Calculated properties

r2SCAN+rVV10 predicts that NO2 (P21) has an average volume per atom of 11.8 Å³/atom. When NO2 (P21/c) is measured, the volume is 13.54 Å³/atom (228 K, diffraction).
HSE06 gives Fe2O3 (#44) a net magnetization of 0.00 μ_B/atom. Experimentally, Fe2O3 (γ (spinel structure), Fd-3m) has a saturation moment per atom of 0.472 μB (1.3 to 4.2 K, ballistic magnetisation).
r2SCAN gives the (100) surface plane of Y3Sb5O12 (#217) a surface energy γ of 0.97 J/m^2.
r2SCAN+rVV10 predicts that cubic perovskite CsCdBr3 (#221) has a D_calc of 4.86 g/cm3, an E_hull (compound itself excluded from the hull) of 18 meV atom⁻¹ and a cohesion energy of 2.79 eV/atom. As measured, CsCdBr3 (hexagonal, P63/mmc) has a density of 4.77 g/cm³.